When PtFeB2 (space group Pmc21) (keeping the FeNiB2 lattice) is calculated with PBEsol, the average nearest-neighbor distance is 1.900 Å and the average nearest-neighbor distance at the 7-coordinate Pt site is 2.133 Å.
We ran PBE on monoclinic hafnium dioxide (remark: doubtful) and found that its electron effective mass m* is 1.48 mₑ.
We ran PBEsol on Mg3SeTe2 (space group Imm2) and found that its atomic volume is 30.8 Å³/atom.
When galena (PbS) (space group Fm-3m) is calculated with rev-vdW-DF2, the atomic volume is 26.5 Å³/atom. As measured, it has a volume of 26.06 Å³/atom (250 K, diffraction).
We ran PET-OMAD-S (machine-learned potential) on InRh2La2 (space group P4/mbm) and found that its atomic volume is 22.7 Å³/atom.
We ran PBEsol on In2AlP3 (space group Cc) and found that its heat of formation is -0.32 eV per atom.
When In3NPAs (space group Cm) is calculated with MACE-MPA-0 (machine-learned potential), the heat of formation is -0.01 eV per atom.
We ran r2SCAN on Si4Ge5C (space group R3m) (remark: doubtful: it includes the strain energy of another functional's geometry) and found that its heat of formation is 0.27 eV per atom.
We ran PBE on PtCrO2 (space group R-3m) (remark: not the ground state; doubtful) and found that its density of electronic states g(E) within roughly 0.2 eV on either side of the Fermi level is 0.152 states/eV per atom and its spin polarization around the Fermi energy is -0.87 %.
When a sheet of SnSSe is calculated with PBE (remark: doubtful), the ionisation energy is 6.40 eV.
When ZrHfC2 (space group P4/mmm) (uniaxially strained by -3% along [100]) is calculated with LDA, the minimum optical phonon frequency ω_min at the Γ point (imaginary modes negative) is 187.7 cm^-1.
We ran PBE on SnCSi2O8 (space group C2) and found that its average nearest-neighbor distance at the 4-coordinate C site is 1.396 Å.
We ran GW (G0W0 from PBEsol) on TiHfPb2O6 (space group P4mm) and found that its theoretical minimum vertical band gap is 3.330 eV.
We ran SCAN on a two-dimensional crystal of Sn2HfS5Se (ε_biax = -0.75% in plane) (remark: doubtful) and found that its ionisation energy is 6.61 eV.
We ran PET-OMat-S (machine-learned potential) on Ru9Nb2Ta (space group Cmmm) (under biaxial strain of +1.6% in the (100) plane) and found that its E_strained − E_unstrained is 10.74 meV/atom and its average in-plane normal stress (+ tensile, − compressive) is 7.060 GPa.
We ran PBE on Hf2TiMoN4 (space group P4mm) and found that its density of electronic states g(E) within roughly 0.2 eV on either side of the Fermi level is 0.493 states/eV per atom.
We ran MACE-MPA-0 (machine-learned potential) on a two-dimensional crystal of Bi2Te2Se (ε_biax = +2.4% in plane) (remark: without LO-TO splitting) and found that its maximum zone-center phonon frequency (no LO-TO splitting) is 182 cm^-1.
When Al3B5N8 (space group Pmm2) is calculated with rev-vdW-DF2, the heat of formation is -0.98 eV per atom.
We ran PBEsol on In9Ni4La11 (space group Cmmm) (+3.38% [001]/[010] shear strain) and found that its density of electronic states g(E) within roughly 0.4 eV on either side of the Fermi level is 0.740 states/eV per atom, its E_strained − E_unstrained is 3.582 meV/atom and its τ_shear is 1.290 GPa.
When tetragonal WSi2 (space group I4/mmm) (-0.8% biaxial strain in the (001) plane) is calculated with PBE, the atomic volume is 13.5 Å³/atom. When unstrained WSi2 (I4/mmm) is measured, the volume is 13.48 Å³/atom (diffraction).
When SnIn3Au2 (space group R-3m) (R-3m site ordering, fraction of unlike pairs = 25%) is calculated with revPBE, the density of electronic states g(E) within roughly 0.4 eV on either side of the Fermi level is 0.352 states/eV per atom.
We ran HSEsol on TiGeO4 (space group P21/c) (uniaxial ε_[100] = -4.5%, ε_⊥ = 0) and found that its theoretical energy band gap is 3.32 eV.
We ran PBE on InAu (space group P3m1) (remark: doubtful) and found that its mean Fermi speed is 8.465 10⁵ m/s.
When AgNS2 (space group Imm2) is calculated with PBE+D3(BJ), the atomic volume is 17.6 Å³/atom.